Calculated properties

crystal	symmetry	system	theory	remark	net moment [μB per atom]	experiment
Ta2VS6	P-31m	-	MS0	-	0.23	-
Ti-Fe-In compound Ti<sub>2</sub>Fe<sub>2</sub>In	#127	-	DFT-r2SCAN	doubtful	0.59	-
Ag3Ir2Co5	P3m1	-	DFT-PBEsol	-	0.83	-
α-oxygen (O)	-	at 3 GPa	HSE06+D3	-	1.00	-
Fe2RuAl3	P4/mmm	-	DFT-r2SCAN	-	0.64	-
Hf<sub>2</sub>CrIr<sub>2</sub>CuGa<sub>2</sub>	#115	-	DFT-PBEsol	-	0.21	-
LaEuAg<sub>2</sub>Cu<sub>2</sub>Ge<sub>4</sub>	#21	on the lattice of SrEuAg2Cu2Ge4	HSEsol	-	0.70	-
Co-Pt-Pd-Ni compound CoPtPdNi	#10	-	WC	-	0.82	-
Fe2PdMn6	C2/m	+0.8% biaxial strain in the (001) plane	DFT-r2SCAN	not the ground state; doubtful	0.27	-
Cu2MnSnS4	Aem2	-	DFT-PBEsol	-	0.51	Cu2MnSnS4 (I-42m): saturation moment per atom = 0.5875 μB (in a saturating field, 1.4 K, vibrating-sample magnetometry)
Mn-Co-Al-Ga compound MnCo<sub>3</sub>Al<sub>2</sub>Ga<sub>2</sub>	#123	P4/mmm order with 17% unlike pairs	OFR2	-	0.29	-
L10 CoPt	-	-	OFR2	-	1.11	net moment = 1.2 μB/atom
cesium rhenium fluoride Cs<sub>2</sub>ReF<sub>6</sub>	#164	-0.75% biaxial strain in the (0001) plane	DFT-HSE06	-	0.33	-
AgMnSnSe4	Imma	-	DFT-PBEsol	-	0.37	-
Hf<sub>2</sub>VSe<sub>4</sub>Te<sub>2</sub>	#8	-	MS-B86bl	-	0.17	-
V5Au7	C2/m	-	DFT-PBEsol	-	0.37	-
Ru-Co-Pt-Ni compound RuCo<sub>3</sub>Pt<sub>2</sub>Ni<sub>2</sub>	#115	at 4 GPa	DFT-HSE06	-	1.34	-
Ti-Mo-Mn compound Ti<sub>3</sub>MoMn<sub>4</sub>	#69	-	DFT-PBEsol	-	0.11	-
W-Co compound WCo<sub>3</sub>	#166	on the lattice of NbCo3	DFT-r2SCAN	-	0.37	-
cubic KMnCl<sub>3</sub>	-	-2% biaxial strain in the (111) plane	HISS	-	0.00	-
zirconium chromium antimonide ZrCrSb	#62	+0.8% uniaxial strain along [010]	DFT-PBEsol	-	0.00	-
strontium titanium chromium oxide Sr<sub>2</sub>TiCrO<sub>6</sub>	#1	-	DFT-r2SCAN	-	0.20	-
lanthanum iron aluminum oxide La<sub>2</sub>FeAlO<sub>6</sub>	#123	-	r2SCAN+SOC	-	0.50	-
Cu-Fe compound Cu<sub>7</sub>Fe	#225	-	PBEsol+SOC	not the ground state	0.31	-